pyrite-type zinc disulfide was studied in PBE, where its total magnetic moment per atom equals 0.00 μB/atom.

SnGeS2 (Cm) was studied in r2SCAN+rVV10, where its V/N equals 23.0 Å³ per atom.

Be₃Mg₂Si (P6₃/mmc) was studied in r²SCAN, where its calculated bandgap energy equals 0.00 eV.

Within r2SCAN+U, CoCsO₂ (I4̄2d) is found to have a maximum on-site magnetic moment of 2.72 μ_B, a saturation magnetic polarisation J_s of 0.00 T and a ferromagnetic stabilization energy relative to the lowest competing magnetic order of -295 meV per magnetic atom. As measured, CoCsO2 (Cmce) has an ordered moment of 2.628 μB (for Co, 300 K, neutron powder diffraction).

Within PBE, GaSBr (P4₂) is found to have a formation energy per atom of -0.74 eV per atom.

ZrNaK₃O₄ (P4̄3m) was studied in HSE06, where its calculated bandgap energy equals 3.64 eV.

AgLi₂As (P6₃/mmc) was studied in r²SCAN, where its V/N equals 17.0 Å³ per atom.

Within HSE06, YTlTe₂ (R3̄m) is found to have a calculated E_g^dir of 2.03 eV, a ρ of 6.52 g/cc and a formation energy ΔE_cp relative to the most competing phases of -62 meV per atom. Experimentally, it has a density of 6.49 g/cm³ (α-NaFeO2 type, X-ray density).